pyrite-type ruthenium disulphide in Pa-3
functional: HSE06
computed Eg: 1.73 eV
lab value: band gap = 1.22 eV (single crystal, optical absorption)

orthorhombic Cs2Na2HfTe4 in C222
functional: HSE06
computed Eg: 2.89 eV

tetragonal SrTiN2 in P4/nmm
functional: HSE06
computed Eg: 1.99 eV
lab value: band gap = 1.63 eV (polycrystal, optical absorption edge)

rhombohedral Sc5Ta3N6 in R-3m
functional: r2SCAN
computed Eg: 0.00 eV

tetragonal KHg2 in I4/mmm, no spin
functional: r2SCAN
computed Eg: 0.00 eV
lab value: KHg2 (Imma): band gap = 0 eV (a metal, no gap)

trigonal ordered Cd2I2.5Cl0.5 in P3m1
functional: r2SCAN+rVV10
computed Eg: 2.21 eV

tetragonal Cs2BiInI6 in I4/m
functional: HSE06
computed Eg: 0.96 eV

orthorhombic BaP2N4 in Imm2
functional: DD-r2SCANH with spin-orbit coupling
computed Eg: 5.89 eV

trigonal LaRhSbO6 in P312
functional: r2SCAN
computed Eg: 0.26 eV

tetragonal CsMnCrTe2 in I-4m2
functional: HSE06
computed Eg: 1.48 eV

orthorhombic BaAl2Te4 in Ama2
functional: r2SCAN+rVV10
computed Eg: 2.02 eV

orthorhombic Ti3Pt4Sb4 in Amm2
functional: HSE06
computed Eg: 1.05 eV

SnIr2S3 in P21
functional: HSE06
computed Eg: 0.00 eV

cubic K2NaGaH6 in Fm-3m
functional: HSE06
computed Eg: 2.01 eV

cubic CsK2P in Fm-3m
functional: HSE06
computed Eg: 2.08 eV

orthorhombic NaLaGe in Pnma
functional: HSE06
computed Eg: 0.00 eV